Formula  Symmetry  System  Theory  Atomic volume [Å3/atom]  measured
TlH$_{3}$  Pm$\bar{3}$m  -  LDA  14.5  -
TiTaNb$_{2}$N$_{4}$  P4mm  -  r²SCAN  10.4  -
VWCN  R3m  -  PET-MAD-S 1.6 (machine-learned potential)  9.7  -
rock-salt PbSe  Fm-3m  +2.4% uniaxial strain along [001]  PBEsol  29.0  unstrained PbSe (Fm-3m): volume = 28.67 Å³/atom (298 K, diffraction)
orthorhombic silicon(IV) sulfide  -  +1.2% [100] uniaxial strain  PBEsol+D3  22.8  unstrained SiS2 (Ibam): volume = 24.65 Å³/atom (diffraction)
defect chalcopyrite cadmium aluminum sulfide  -  -  PET-OMat-S (machine-learned potential)  23.3  volume = 22.82 Å³/atom (diffraction)
rock-salt MgS  Fm-3m  -  r2SCAN+D3(BJ)  17.2  volume = 17.61 Å³/atom (diffraction)
cubic tripotassium antimonide  Fm$\bar{3}$m  -  SCAN  37.2  volume = 38.29 Å³/atom (diffraction)
Ru$_{3}$Mo  Pm$\bar{3}$m  -  PBEsol  13.8  -
B$_{3}$Sb$_{2}$As  Imm2  -  PET-OMAD-S (machine-learned potential)  16.3  -
C  Fd-3m  -  SCC-DFTB (tight binding)  5.6  volume = 5.67 Å³/atom (323 K, diffraction)
α-GeTe  R3m  -  SCAN  26.4  GeTe (Fm-3m): volume = 27.16 Å³/atom (diffraction)